* higher manganese silicide Mn4Si7, -0.8% uniaxial strain along [001]: HISS computed lowest direct band-gap energy E_dir 1.575 eV [observed: Mn4Si7 (P-4c2): smallest direct gap 0.9 eV (film, optical absorption)]
* CaZnSi (space group P-6m2): LDA cell volume per atom 20.2 Å³ per atom
* barium cadmium antimonide BaCdSb2 (space group P4/nmm, no. 129): LDA (remark: doubtful: it includes the strain energy of another functional's geometry) E_form -0.63 eV per atom
* ScAu4Sn (space group F-43m): r2SCAN-L E_form -0.19 eV per atom
* GaIn4As3Sb2 (space group Imm2, no. 44), +2.25% biaxial strain in the (010) plane: HSE06 N(E) within ~0.2 eV of E_F 0.444 states/eV per atom
* strontium nickel arsenide Sr4Ni3As (space group Pmm2, no. 25): HSE06 N(E) within ~0.2 eV of E_F 0.374 states/eV per atom
* strontium magnesium tin selenide SrMgSn2Se4 (space group P2/m, no. 10): PET-OMAD-S (machine-learned potential) cell volume per atom 26.1 Å³ per atom
* Mg6SnAl intermetallic (space group P4/mmm, no. 123), on the lattice of Mg6GaAl: SevenNet-l3i5 (machine-learned potential) G_VRH 9.26 GPa, E_VRH 26.20 GPa, elastic constant C11 68.72 GPa, elastic constant C12 42.88 GPa, elastic constant C13 43.03 GPa, elastic constant C33 67.90 GPa
* Y3Te2Se2 (space group C2/m): mBEEF N(E) within ~0.2 eV of E_F 0.284 states/eV per atom
* Sc2GeO4 (space group Fd-3m, no. 227), at 4 GPa: r2SCAN cell volume per atom 12.8 Å³ per atom
* ZrLi2Na2S2O2 (space group C2/m, no. 12): r2SCAN cell volume per atom 14.9 Å³ per atom
* Fe2AuPdNi4 intermetallic (space group P4/mmm, no. 123): r2SCAN cell volume per atom 12.4 Å³ per atom